Task: estimate the DFT-HSE06 result for Nb8Mn (I4/mmm).
Answer: density of states within about 0.2 eV of the Fermi level 0.933 states/eV per atom

Q: What does PBEsol+SOC give for tetragonal TiNbZn2 (P4/mmm)?
A: The density of states within about 0.2 eV of the Fermi level is 0.688 states/eV per atom and the mean Fermi velocity is 3.754 10⁵ m/s.

Task: estimate the DFT (LDA) result for WAs2 (C2/m) (+1% uniaxial strain along [010]).
Answer: density of states within about 0.2 eV of the Fermi level 0.406 states/eV per atom

Q: What does r2SCAN+SOC give for ZnMgPtSb (F-43m)?
A: The density of states within about 0.2 eV of the Fermi level is 0.470 states/eV per atom and the mean Fermi velocity is 7.063 10⁵ m/s.

Q: What does DFT-r2SCAN give for Sr3CaMg2 (P4/mmm) (on the lattice of Ba3CaMg2)?
A: The density of states within about 0.2 eV of the Fermi level is 0.991 states/eV per atom, the Drude plasma energy (mean over directions) is 3.753 eV, the Drude plasma energy (in the basal plane) is 3.843 eV, the resistivity times mean free path, ρλ (mean over directions) is 18.57 10⁻¹⁶ Ω m², the resistivity times mean free path, ρλ (in the basal plane) is 18.19 10⁻¹⁶ Ω m² and the resistivity times mean free path, ρλ (along c) is 19.40 10⁻¹⁶ Ω m².

Q: What does DFT-PBEsol give for hexagonal ordered Ti0.5Zr0.5B2 (P6/mmm)?
A: The density of states within about 0.2 eV of the Fermi level is 0.134 states/eV per atom, the shear modulus (Hill average) is 254.1 GPa, the Young's modulus (Hill average) is 572.8 GPa, the elastic constant C11 is 623.1 GPa, the elastic constant C12 is 59.76 GPa and the elastic constant C13 is 121.6 GPa.

Task: estimate the r2SCAN+D4 result for tetragonal Sr2CuZnO4 (P4/mmm) (-1% biaxial strain in the (001) plane).
Answer: density of states within about 0.2 eV of the Fermi level 0.095 states/eV per atom, energy relative to the unstrained cell 2.216 meV/atom and mean in-plane stress, positive in tension -2.317 GPa

Q: What does DFT-HSE06 give for orthorhombic La2Au4ZnGaIn2 (C222)?
A: The density of states within about 0.2 eV of the Fermi level is 0.486 states/eV per atom.

Q: What does DFT-PBEsol give for orthorhombic In4PNSb2 (Amm2)?
A: The density of states within about 0.2 eV of the Fermi level is 0.313 states/eV per atom, the shear modulus (Hill average) is 12.66 GPa, the Young's modulus (Hill average) is 35.37 GPa, the Poisson's ratio (Hill average) is 0.397, the Vickers hardness (empirical estimate) is 1.912 GPa and the longitudinal speed of sound in a polycrystal is 3.560 km/s.

Q: What does DFT-PBEsol give for monoclinic Au3CuAg2 (C2/m)?
A: The density of states within about 0.2 eV of the Fermi level is 0.258 states/eV per atom.

In experiments on CaFe2As2 (orthorhombic low-temperature phase, Fmmm), the ordered moment is 0.8 μB (single crystal, for Fe, neutron diffraction).
Task: estimate the DFT-PBEsol result for trigonal CaFe2As2 (P-3m1) (remark: not the ground state).
Answer: density of states within about 0.2 eV of the Fermi level 1.092 states/eV per atom, spin polarisation near the Fermi level -52.72 % and largest spin moment on one atom 1.519 μB

Task: estimate the DFT-PBEsol result for GdSnC (P4/nmm) (on the lattice of GdSnO).
Answer: density of states within about 0.2 eV of the Fermi level 0.655 states/eV per atom and largest spin moment on one atom 6.770 μB

Q: What does WC give for cubic InZn2Sn (Fm-3m)?
A: The density of states within about 0.2 eV of the Fermi level is 0.434 states/eV per atom.

Task: estimate the DFT-r2SCAN result for monoclinic ordered Sn0.375Si0.125Ge0.5 (Cm) (+1.5% uniaxial strain along [001]).
Answer: density of states within about 0.2 eV of the Fermi level 0.071 states/eV per atom, energy relative to the unstrained cell 1.644 meV/atom and uniaxial stress, positive in tension 1.312 GPa

Experimentally, NiAl (B2, Pm-3m) has a shear modulus of 71.5 GPa (298 K). Experimentally, NiAl (Pm-3m) has a Young's modulus of 184 GPa (293 K) and a Poisson's ratio of 0.313 (298 K).
Q: What does DFT-PBEsol give for monoclinic NiAl (C2/m)?
A: The density of states within about 0.2 eV of the Fermi level is 0.379 states/eV per atom, the mean Fermi velocity is 4.916 10⁵ m/s, the shear modulus (Hill average) is 77.77 GPa, the Young's modulus (Hill average) is 201.5 GPa, the energy relative to the CsCl type structure is 85.87 meV/atom and the Poisson's ratio (Hill average) is 0.296.

Q: What does vdW-DF3-opt2 give for orthorhombic TaNb4Mo (Cmmm) (+1% uniaxial strain along [100])?
A: The density of states within about 0.2 eV of the Fermi level is 1.218 states/eV per atom.

Task: estimate the DFT (LDA) result for tetragonal Ba3Al2Zn (P4/mmm).
Answer: density of states within about 0.2 eV of the Fermi level 0.844 states/eV per atom

Q: What does WC give for TaV2N3 (P4/mmm)?
A: The density of states within about 0.2 eV of the Fermi level is 0.781 states/eV per atom.

Task: estimate the DFT-PBEsol result for tetragonal Ba2CoAuN (P4/mmm) (at 3 GPa).
Answer: density of states within about 0.2 eV of the Fermi level 0.434 states/eV per atom

Task: estimate the DFT-r2SCAN result for monoclinic TiSnS2Se2 (Pm) (at 4 GPa).
Answer: density of states within about 0.2 eV of the Fermi level 0.196 states/eV per atom

Task: estimate the SCAN result for tetragonal CuAl4 (I4/mmm).
Answer: density of states within about 0.2 eV of the Fermi level 0.326 states/eV per atom

Q: What does r2SCAN+SOC give for tetragonal Pd8Te (I4/mmm) (+2% uniaxial strain along [001])?
A: The density of states within about 0.2 eV of the Fermi level is 0.949 states/eV per atom.

Task: estimate the LAK result for tetragonal CaAg2Ge2 (I4/mmm) (on the lattice of CaNi2Ge2).
Answer: density of states within about 0.2 eV of the Fermi level 0.231 states/eV per atom

Task: estimate the LDA+SOC result for trigonal GaAlNAs (P3m1) (at 9 GPa).
Answer: density of states within about 0.2 eV of the Fermi level 0.143 states/eV per atom

Q: What does rSCAN give for tetragonal Mg2TiAl (P4/mmm) (on the lattice of Mg2TiSn)?
A: The density of states within about 0.2 eV of the Fermi level is 0.586 states/eV per atom and the mean Fermi velocity is 3.755 10⁵ m/s.

Task: estimate the DFT-HSE06 result for orthorhombic ordered HfSi0.5Ge0.5 (Amm2) (on the lattice of Ti2SiGe).
Answer: density of states within about 0.2 eV of the Fermi level 0.176 states/eV per atom

Task: estimate the DFT-r2SCAN result for tetragonal La2AuAl7 (P-4m2) (on the lattice of Sr2AuAl7) (remark: doubtful).
Answer: density of states within about 0.2 eV of the Fermi level 0.289 states/eV per atom

Task: estimate the rMS-RPBEl result for hexagonal TaRu3Co2 (P-6m2).
Answer: density of states within about 0.2 eV of the Fermi level 1.005 states/eV per atom, spin polarisation near the Fermi level 13.44 % and largest spin moment on one atom 1.321 μB

Q: What does HISS give for HfCu (P4/nmm)?
A: The density of states within about 0.2 eV of the Fermi level is 0.413 states/eV per atom, the mean Fermi velocity is 5.266 10⁵ m/s, the shear modulus (Hill average) is 63.89 GPa, the Young's modulus (Hill average) is 164.7 GPa, the elastic constant C11 is 201.4 GPa and the elastic constant C12 is 81.17 GPa.

Task: estimate the DFT-PBEsol result for monoclinic RuGe2 (C2/m) (+1% uniaxial strain along [100], other dimensions held).
Answer: density of states within about 0.2 eV of the Fermi level 0.217 states/eV per atom, energy relative to the unstrained cell 1.572 meV/atom and uniaxial stress, positive in tension 3.342 GPa

Task: estimate the DFT (LDA) result for rhombohedral TaSe2 (R-3m) (-2.25% uniaxial strain along [11-20]).
Answer: density of states within about 0.2 eV of the Fermi level 0.547 states/eV per atom, mean Fermi velocity 5.020 10⁵ m/s, energy relative to the unstrained cell 4.694 meV/atom and uniaxial stress, positive in tension -3.343 GPa

Task: estimate the DFT-r2SCAN result for orthorhombic Zr2AgZn (Pmm2).
Answer: density of states within about 0.2 eV of the Fermi level 0.826 states/eV per atom, mean Fermi velocity 3.424 10⁵ m/s, Drude plasma energy (mean over directions) 4.296 eV and resistivity times mean free path, ρλ (mean over directions) 12.25 10⁻¹⁶ Ω m²